Calculated properties

Task: estimate the r2SCAN+rVV10 result for Na2CaI4 (Cmmm).
Answer: volume 36.7 Å³/atom

Q: What does DFT-HSE06 give for wurtzite ZnTe (P63mc)?
A: The calculated band gap is 2.26 eV.
When ZnTe (P63mc) is measured, the band gap is 2.3 eV (nanostructure, micro-photoluminescence of single nanowires at room temperature).

Task: estimate the DFT-r2SCAN result for Ti8O13 (C2/m).
Answer: shear modulus 81 GPa and Young's modulus 213 GPa

Task: estimate the r2SCAN with spin-orbit coupling, self-consistent result for MnSn2 (I4/mcm).
Answer: self-consistent anisotropy constant K in r2SCAN -0.986 MJ/m³ and self-consistent anisotropy energy per magnetic atom in r2SCAN -0.391 meV